Computed values

HSE06 hybrid DFT run on Cs1 Te5 Ti1 U1 (Pmma), +2.4% (001) biaxial strain, out-of-plane dimension fixed finished: net magnetic moment μ = 0.29 μB per atom
EV93 run on Fe1 Zn6 (Fm-3m), (111)-plane biaxial strain: +1% finished: net magnetic moment μ = 0.18 μB per atom
DFT (PBEsol) run on Fe1 Mn2 Sn1 (P4/mmm) finished: net magnetic moment μ = 1.53 μB per atom; vs experimental value: Fe1 Mn2 Sn1 (alloy, P63/mmc): saturation moment per atom 1.045 μB (5 K, neutron powder diffraction)
r2SCAN meta-GGA run on UCo5Si3 (P4/mmm) finished: net magnetic moment μ = 0.82 μB per atom
HSE06 hybrid DFT run on Hf2 S5 Se1 V1 (Cm), at p = 3 GPa finished: net magnetic moment μ = 0.11 μB per atom
HSE06 hybrid DFT run on Fe1 Mo2 Pt9 (P4/mmm), with the lattice vectors of Cr2FePt9 finished: net magnetic moment μ = 0.75 μB per atom
PBEsol+SOC run on Mn2 N1 Ni1 Pt1 (P4/mmm), at p = 10 GPa finished: net magnetic moment μ = 1.36 μB per atom
DFT (PBEsol) run on Cr1 Mo2 N1 Pt1 (P4/mmm) finished: net magnetic moment μ = 0.09 μB per atom
DFT-LDA run on MnNF (Pmn21), at 2 GPa finished: net magnetic moment μ = 0.00 μB per atom
DFT (PBEsol) run on In1 Pt2 U1 (I4/mmm) finished: net magnetic moment μ = 0.00 μB per atom
r²SCAN+rVV10 run on Mn2Cl2BrI (R3m) finished: net magnetic moment μ = 1.67 μB per atom
PBEsol+SOC run on Co3 Cu5 (P4mm) finished: net magnetic moment μ = 0.60 μB per atom
DFT (PBEsol) run on Fe6 In1 Si1 (R-3m) finished: net magnetic moment μ = 1.40 μB per atom
BEEF-vdW run on Co2 Ga2 Hf2 Ir1 Rh1 (P-4m2) finished: net magnetic moment μ = 0.25 μB per atom
AM05 run on Cu3 Ni1 O6 (Cmmm) finished: net magnetic moment μ = 0.14 μB per atom
DFT (PBEsol) run on AgMnTe2 (R3m) (remark: not the ground state) finished: net magnetic moment μ = 0.98 μB per atom
LDA+SOC run on Mn3 Ni7 Pd1 Pt1 (Pmmm), at p = 6 GPa finished: net magnetic moment μ = 1.03 μB per atom
v2-sregTM run on Al1 Mn2 Zn1 (P4/mmm) finished: net magnetic moment μ = 1.18 μB per atom
vdW-DF-cx run on Mg1 O5 V2 (Cmcm) finished: net magnetic moment μ = 0.25 μB per atom
DFT (PBEsol) run on Hf2 O5 Ti1 (Cmc21) finished: net magnetic moment μ = 0.25 μB per atom
r2SCAN meta-GGA run on Ba2 Mn1 O6 S1 (P4/mmm) (remark: not the ground state) finished: net magnetic moment μ = 0.37 μB per atom
WC run on Ag3 F7 Fe1 (Cmmm), under +5.4% shear between [100] and [001] finished: net magnetic moment μ = 0.36 μB per atom
DFT (PBEsol) run on Ce2Co2PbGeH2 (P4mm) finished: net magnetic moment μ = 0.07 μB per atom
PBEsol+SOC run on Fe2 Mn1 Ta3 (P4/mmm) (remark: doubtful) finished: net magnetic moment μ = 0.29 μB per atom
TASK run on Cl4 Mo1 O1 Tl1 (C2) finished: net magnetic moment μ = 0.14 μB per atom
DFT (PBEsol) run on Ge1 Mn2 Pd4 Si1 (Amm2), AFM, alternating (110) planes finished: net magnetic moment μ = 0.00 μB per atom
AM05 run on Fe2In3 (P-3m1) finished: net magnetic moment μ = 0.85 μB per atom
DFT (PBEsol) run on Ni7Mg (Fm-3m), -0.5% biaxial strain in the (001) plane (remark: doubtful) finished: net magnetic moment μ = 0.37 μB per atom
r2SCAN meta-GGA run on Al1 Co7 (Fm-3m), (001)-plane biaxial strain: +0.8% finished: net magnetic moment μ = 1.45 μB per atom
DFT (PBEsol) run on MnCoZn2 (I4/mmm), at 3 GPa finished: net magnetic moment μ = 1.08 μB per atom
PBEsol+SOC run on K1 Te6 U2 (Immm), +0.75% [001] uniaxial strain finished: net magnetic moment μ = 0.35 μB per atom
DFT (PBEsol) run on FeCo3Ni4 (Immm), on the lattice of FePt3Ni4 finished: net magnetic moment μ = 1.33 μB per atom